Crystal; Space group; Case; Method; Calculated minimum direct band gap [eV]; experimental value
InAl3O6; R3; +3% biaxial strain in the (11-20) plane; PBE+D3(BJ); 3.464; -
trigonal GeSc4Te7; P-3m1, No. 164; -; r2SCAN+rVV10; 1.171; -
AgTlS; Pnma; -; DFT-HSE06; 1.092; -
orthorhombic Pb2Cs2Cl3Br3; Pmmm, No. 47; -; HSE06@PBE; 2.098; CsPbBr1.5Cl1.5 (alloy, Pnma): band gap = 2.72 eV
trigonal Cd2SSe; P3m1, No. 156; +3% uniaxial strain along [0001]; revTPSS; 0.792; -
trigonal Ge7Si; P3m1, No. 156; -1% biaxial strain in the (0001) plane; DFT-r2SCAN; 0.279; -
zabuyelite (Li2CO3); C2/c; +2.4% biaxial strain in the (001) plane; rev-vdW-DF2; 4.999; unstrained Li2CO3 (C2/c): optical gap = 7.5 eV (roughly, between 7.1 and 7.6 eV by the onset's assumed shape, at 295 K, by reflection electron energy loss spectroscopy)
tetragonal AlLiH4; I41/a, No. 88; -; GW (G0W0@PBEsol); 5.476; -